DFT results

DFT (PBE) gives Cu at the Ag position (Cu_Ag) in Ni2AgSn in R-3m (under +1.6% of biaxial strain in the (111) plane, 25% Cu) a density of states within about 0.4 eV of the Fermi level of 0.628 states/eV per atom. DFT (PBE) gives ordered Ta2Se0.5S0.5 in P4mm a density of states within about 0.2 eV of the Fermi level of 0.515 states/eV per atom. SevenNet-0 (machine-learned potential) predicts that the (100) surface of Zr2CN in P4/nmm (6.5 Å film) has a surface energy of 2.48 J/m². SevenNet-l3i5 (machine-learned potential) gives ordered Hf0.5Ti0.5H in Pm a volume of 11.4 Å³ per atom. DFT (r2SCAN) gives a (11-20)-oriented surface of rhombohedral Al4C3 in R-3m (6.7 Å film) an ionization potential of 4.89 eV. HSE06@PBE predicts that a (1 1 0)-oriented surface of chalcopyrite CdSiAs2 in I-42d (8.5 Å film) has an electron affinity of 4.03 eV. Experimentally, CdSiAs2 (chalcopyrite, I-42d) has an electron affinity of 3.85 eV. optB88-vdW predicts that Ni at the Si position (Ni_Si) (site 8 of 8) in Hf4ZrTi2IrSi8 in Pm (1 in 16) has a density of states within about 0.4 eV of the Fermi level of 0.443 states/eV per atom. PET-OMAD-S (machine-learned potential) gives hcp Zn a volume of 14.2 Å³ per atom. Experiment gives it a volume of 15.21 Å³/atom (diffraction). LDA+U predicts that a (11-20)-oriented surface of ilmenite MgTiO3 (7.6 Å film) has a calculated band gap of 3.12 eV. Experimentally, bulk MgTiO3 (geikielite, R-3) has a band gap of 3.7 eV. PBE+U gives the (001) surface of TiO2-II in Pbcn (4.9 Å film) an electron affinity of 4.16 eV. Experimentally, TiO2 (phase not stated) has an electron affinity of 3.9 eV. hybrid DFT (HSE06) gives HgZn3S3Se in P3m1 a calculated widest gap near the Fermi level of 1.043 eV and a calculated gap between filled and empty levels of 1.043 eV. hybrid DFT (HSE06) predicts that W2Mo2S5Se3 in Pm has a calculated band gap of 1.31 eV.